DFT results

Formula & Space group & Case & measured & Theory & Remark & Highest phonon wavenumber at q = 0 (without LO–TO splitting) [cm⁻¹] \\
\hline
Cu2InScO4 & P-3m1 & on the lattice of Cu2InAlO4 & - & PBEsol & without LO-TO splitting & 798 \\
magnesium zinc selenide (MgZnSe2) & P3m1, trigonal & +0.8% biaxial strain in the (0001) plane & - & PBE & without LO-TO splitting & 278 \\
niobium disulfide (NbS2) & P-3m1, trigonal & +1% biaxial strain in the (0001) plane & unstrained NbS2 (3-layer polytype, R3m): highest zone-centre phonon 450 cm⁻¹ (Raman spectroscopy) & GFN1-xTB (tight binding) & without LO-TO splitting & 347 \\
indium monotelluride (InTe) & - & isolated sheet, -1% biaxial strain in its plane & - & PBE & without LO-TO splitting & 198 \\
C15 MgZn2 & Fd-3m & - & - & PET-OMat-S (machine-learned potential) & without LO-TO splitting & 261 \\
lead strontium hafnium oxide (PbSrHf2O6) & Pmm2, orthorhombic & - & - & MACE-MPA-0 (machine-learned potential) & without LO-TO splitting & 752 \\
rock-salt HfC & Fm-3m & - & - & AM05 & without LO-TO splitting & 454 \\
rubidium lithium copper telluride (RbLiCu2Te2) & P-3m1, trigonal & - & - & PET-OMAD-S (machine-learned potential) & without LO-TO splitting & 296 \\
WMoN2 & P-3m1 & - & - & PET-OMat-S (machine-learned potential) & without LO-TO splitting & 568 \\
cesium rubidium yttrium fluoride (Cs2RbYF6) & Fm-3m, cubic & - & - & PET-MAD-S 1.6 (machine-learned potential) & without LO-TO splitting & 488 \\
Ti2Hf2CN3 & Pmm2, orthorhombic & - & - & MACE-MPA-0 (machine-learned potential) & without LO-TO splitting & 571 \\
hafnium tin oxide (HfSnO4) & Cmmm, orthorhombic & -1.2% uniaxial strain along [001] & - & PBEsol & without LO-TO splitting & 765 \\